First-principles data

[r2SCAN] barium calcium aluminum germanide Ba₂Ca₃Al₃Ge₄ (space group P6̄2m, no. 189): electrons per atom (filled shells, Ba 5p) = 6.0, band centre from the Fermi level (filled shells, Ba 5p) = -13.91 eV, electrons per atom (filled shells, Al 3p) = 2.5, band centre from the Fermi level (filled shells, Al 3p) = -3.09 eV, electrons per atom (filled shells, Ge 4s) = 1.5, band centre from the Fermi level (filled shells, Ge 4s) = -8.52 eV
[r2SCAN+rVV10] Sn2OBr2 (space group C2/m): energy above hull = 33 meV/atom, cohesive energy = 3.60 eV/atom, density = 5.03 g/cm³, formation energy with spin-orbit coupling = -1.040 eV/atom
[r2SCAN+rVV10] Sn₅PTe₄ (space group Imm2, no. 44), 119Sn Mössbauer spectrum: mean isomer shift against CaSnO3 or SnO2 = 3.21 mm/s
[r2SCAN+U] zirconium vanadium oxide Zr₉VO₂₀ (space group P1, no. 1): bulk over shear modulus = 2.54, longitudinal sound speed = 6.22 km/s, transverse sound speed = 3.16 km/s, mean sound speed = 3.54 km/s, Debye temperature = 466 K, minimum lattice thermal conductivity = 1.4 W/(m K)
[r2SCAN shifted to the HSE06 gap] sodium mercury gallium fluoride NaHg₂GaF₈ (space group P2/m, no. 10): onset of direct absorption at 1 per μm = 4.65 eV, computed onset above band gap = 0.78 eV, onset of direct absorption at 10 per μm = 5.81 eV, direct absorption at 589 nm = 0.00 per μm, efficiency of an ideal solar cell 0.5 μm thick by direct absorption = 0.0 %
[r2SCAN with spin–orbit coupling] WNa₅O₄N (space group Cmc2₁, no. 36): valence spin splitting = 0.00 meV, conduction spin splitting = 0.00 meV
[r2SCAN] Co₂YLaGe₂C (space group Cm, no. 8): formation energy = -0.6 eV/atom
[r2SCAN+rVV10] sodium manganese selenide Na₆MnSe₄ (space group P6₃mc, no. 186): mean Bader basin volume (Na) = 10.3 Å³, mean Bader basin volume (Mn) = 14.5 Å³, mean Bader basin volume (Se) = 47.2 Å³
[r2SCAN+rVV10] TlCdBr3 (space group Pnma): distance to the next valence band = 0.00 eV
[r2SCAN] intermetallic MgPdSn (space group P6̄2m, no. 189): states at Fermi level with spin-orbit coupling = 0.28 per eV per atom
[r2SCAN] scandium silicide Sc₅Si₃ (space group I4/mcm, no. 140): formation energy = -0.7 eV/atom; vs measured: Sc5Si3 (P63/mcm): formation enthalpy = -719.1 kJ/mol (solute-solvent drop calorimetry at 1473 K)
[r2SCAN+rVV10] barium silver antimonide BaAg₄Sb₃ (space group P4/mmm, no. 123): mean Bader basin volume (Ba) = 27.8 Å³, mean Bader basin volume (Ag) = 22.2 Å³, mean Bader basin volume (Sb) = 29.1 Å³
[r2SCAN shifted to the HSE06 gap] Na₇H₅O (space group Cmcm, no. 63): onset of direct absorption at 1 per μm = 3.86 eV, computed onset above band gap = 0.05 eV, onset of direct absorption at 10 per μm = 4.69 eV, direct absorption at 589 nm = 0.00 per μm, efficiency of an ideal solar cell 0.5 μm thick by direct absorption = 0.1 %
[r2SCAN+U] lanthanum zinc iron oxide LaZnFe₂O₆ (space group Pm, no. 6): nearest neighbours (Fe–O) = 1.82 Å, nearest neighbours (Zn–O) = 1.95 Å, nearest neighbours (La–O) = 2.33 Å
[r2SCAN] strontium rhodium palladium hydride Sr₂RhPdH₆ (space group I4/mmm, no. 139): states at the Fermi level per eV per atom of its element (Sr 4d) = 0.21, states at the Fermi level per eV per atom of its element (Rh 4d) = 0.40, states at the Fermi level per eV per atom of its element (Pd 4d) = 0.14, states at the Fermi level per eV per atom of its element (H 1s) = 0.036
[r2SCAN] intermetallic Sr₂LaPt (space group P4/nmm, no. 129): computed band gap with spin-orbit coupling = 0.00 eV
[r2SCAN] wurtzite BAs (space group P63mc): electrons per atom (filled shells, B 2p) = 2.6, electrons per atom (filled shells, As 4s) = 1.3, band centre from the valence band top (filled shells, As 4s) = -12.64 eV, electrons per atom (filled shells, As 4p) = 3.1, band centre from the valence band top (filled shells, As 4p) = -5.18 eV
[r2SCAN+rVV10] nickel cobalt selenide NiCoSe₄ (space group C2/m, no. 12): elastic constant (C11) = 66.9 GPa, elastic constant (C12) = 49.3 GPa, elastic constant (C13) = 48.7 GPa, elastic constant (C22) = 157 GPa, elastic constant (C23) = 59.1 GPa, elastic constant (C33) = 119 GPa
[HSE06] KAgMgCl6 (space group C2): computed band gap = 1.2 eV
[r2SCAN with spin–orbit coupling] CdSbP (space group C2, no. 5): valence spin splitting = 4 meV, valence spin splitting coefficient α = 0.20 eV Å, conduction spin splitting = 0.00 meV, conduction spin splitting coefficient α = 0.28 eV Å
[r2SCAN] Ti₅Si₂Bi₂ (space group Cmce, no. 64): permittivity at 633 nm (ε1) = 3.6, permittivity at 633 nm (ε2) = 16
[r2SCAN+U+rVV10] rubidium tungsten chloride Rb₃W₂Cl₉ (space group P6₃/mmc, no. 194): field gradient Vzz (W) = -1.51 ×10²¹ V/m², field gradient's asymmetry (W) = 0.04
[r2SCAN] Ti₅Si₂Te (space group I4/mcm, no. 140) (remark: metallic, and in good metals electrons carry most of the heat): bulk over shear modulus = 1.45, longitudinal sound speed = 7.07 km/s, transverse sound speed = 4.23 km/s, mean sound speed = 4.68 km/s, Debye temperature = 550 K, minimum lattice thermal conductivity = 1.3 W/(m K)
[r2SCAN] titanium gallium oxide Ti₃GaO (space group Cmcm, no. 63): formation energy = -1.5 eV/atom